Simulation summary

Compound & Space group & Case & Method & Remark & Result & observed \\
\hline
(1 1 0) VNiGe surface & Pnma & 9.3 Å slab & r²SCAN & - & electronic DOS in a window of about ±0.2 eV centered on the Fermi energy 0.889 states/eV per atom & - \\
(0 1 0) Co$_2$PtNi$_3$ surface & Amm2 & 6.4 Å slab & HSE06 & doubtful: the run may have ended in a false, metastable or unconverged electronic or spin state & electronic DOS in a window of about ±0.2 eV centered on the Fermi energy 0.252 states/eV per atom; spin polarization around the Fermi energy 0.62 %; maximum site-projected spin moment 2.231 μ_B & - \\
AuAgIn4 & P4/mmm & (101) surface, 7.6 Å film & LDA & - & electronic DOS in a window of about ±0.2 eV centered on the Fermi energy 0.456 states/eV per atom & - \\
(1 0 0) ZrNiSi surface & Imm2 & 7.8 Å slab & r²SCAN & - & electronic DOS in a window of about ±0.2 eV centered on the Fermi energy 0.733 states/eV per atom & - \\
(11$\bar{2}$0) GdAl$_2$Si$_2$ surface & P$\bar{3}$m1 & 4.2 Å slab & r²SCAN & - & electronic DOS in a window of about ±0.2 eV centered on the Fermi energy 0.386 states/eV per atom; spin polarization around the Fermi energy 7.35 %; maximum site-projected spin moment 6.856 μ_B & - \\
VNi & P4/mmm & - & HSE06 & - & electronic DOS in a window of about ±0.2 eV centered on the Fermi energy 0.612 states/eV per atom; mean magnitude of the group velocity on the Fermi surface 5.163 10⁵ m/s & - \\
Sc$_3$In$_2$Se$_6$ & - & (010) slab, ≈12-Å-thick layer with the outermost In substituted by Al, indices in the ordered crystal's lattice basis & PBEsol & - & electronic DOS in a window of about ±0.2 eV centered on the Fermi energy 0.371 states/eV per atom & - \\
(1 1 1) L12 Co$_3$Pd surface & - & 4.1 Å slab & v2-sregTM & - & electronic DOS in a window of about ±0.2 eV centered on the Fermi energy 0.995 states/eV per atom; spin polarization around the Fermi energy -70.07 %; maximum site-projected spin moment 1.914 μ_B & - \\
(1 0 0) HfCu$_4$Zn$_4$ surface & I4/mmm & 8.4 Å slab & PBEsol & doubtful & electronic DOS in a window of about ±0.2 eV centered on the Fermi energy 0.342 states/eV per atom & - \\
Sr$_3$In$_4$Ga$_2$ & C2/m & - & optB88-vdW & - & electronic DOS in a window of about ±0.2 eV centered on the Fermi energy 0.401 states/eV per atom & - \\
Pt7Pd2 & P-31m & (0001) surface, 13.5 Å film & HSE06 & - & electronic DOS in a window of about ±0.2 eV centered on the Fermi energy 1.298 states/eV per atom & - \\
(1 0 0) Ruddlesden–Popper NaPrTiO$_4$ surface & - & 9.3 Å slab & PBEsol & - & electronic DOS in a window of about ±0.2 eV centered on the Fermi energy 0.904 states/eV per atom; spin polarization around the Fermi energy 98.41 %; maximum site-projected spin moment 1.818 μ_B & - \\
RbCo$_2$Se$_2$ & I4/mmm & - & r²SCAN & - & electronic DOS in a window of about ±0.2 eV centered on the Fermi energy 0.489 states/eV per atom; spin polarization around the Fermi energy 4.31 %; maximum site-projected spin moment 1.830 μ_B & ordered moment 0.59 μB (single crystal, for Co, SQUID-VSM magnetisation) \\
(1 0 0) SrPt$_2$GaAl surface & I$\bar{4}$m2 & 4.2 Å slab & TM & doubtful & electronic DOS in a window of about ±0.2 eV centered on the Fermi energy 0.652 states/eV per atom & - \\
Sn$_3$Sb$_2$As & I4/mmm & - & r2SCAN+SOC & - & electronic DOS in a window of about ±0.2 eV centered on the Fermi energy 0.398 states/eV per atom & - \\
V3WCr & C2/m & (001) surface, 5.8 Å film & N12 & - & electronic DOS in a window of about ±0.2 eV centered on the Fermi energy 1.363 states/eV per atom & - \\
MgY$_2$CoO$_6$ & R$\bar{3}$ & - & PBEsol & - & electronic DOS in a window of about ±0.2 eV centered on the Fermi energy 0.519 states/eV per atom; spin polarization around the Fermi energy -99.58 %; Hill-averaged shear modulus G$_H$ 60.96 GPa; isotropic Young's modulus in the Voigt–Reuss–Hill (VRH) scheme 161.7 GPa; elastic stiffness constant C$_{11}$ 283.4 GPa; elastic stiffness constant C$_{12}$ 124.4 GPa & - \\
(0 0 1) NiCu$_8$ surface & I4/mmm & 5.3 Å slab & r²SCAN & doubtful & electronic DOS in a window of about ±0.2 eV centered on the Fermi energy 0.407 states/eV per atom & - \\
(1 0 1) CaZn$_4$Al$_2$ surface & I4/mmm & 12.3 Å slab & HSE06 & doubtful & electronic DOS in a window of about ±0.2 eV centered on the Fermi energy 0.373 states/eV per atom & - \\
SrCuAs & P6$_3$/mmc & - & LDA & - & electronic DOS in a window of about ±0.2 eV centered on the Fermi energy 0.105 states/eV per atom & - \\
(1 0 0) CaZn$_3$Ga surface & I4mm & 8.3 Å slab & WC & - & electronic DOS in a window of about ±0.2 eV centered on the Fermi energy 0.398 states/eV per atom & - \\
(1 1 0) Ag$_3$Cu$_2$ surface & I4/mmm & 4.0 Å slab & LDA & doubtful & electronic DOS in a window of about ±0.2 eV centered on the Fermi energy 0.278 states/eV per atom & - \\
ordered Sn$_{0.25}$Ge$_{0.75}$ & Cmcm & - & r2SCAN+SOC & - & electronic DOS in a window of about ±0.2 eV centered on the Fermi energy 0.020 states/eV per atom & - \\
(1 1 0) Y$_2$PtAg surface & P4/mmm & 9.9 Å slab & PBEsol & doubtful & electronic DOS in a window of about ±0.2 eV centered on the Fermi energy 0.767 states/eV per atom & - \\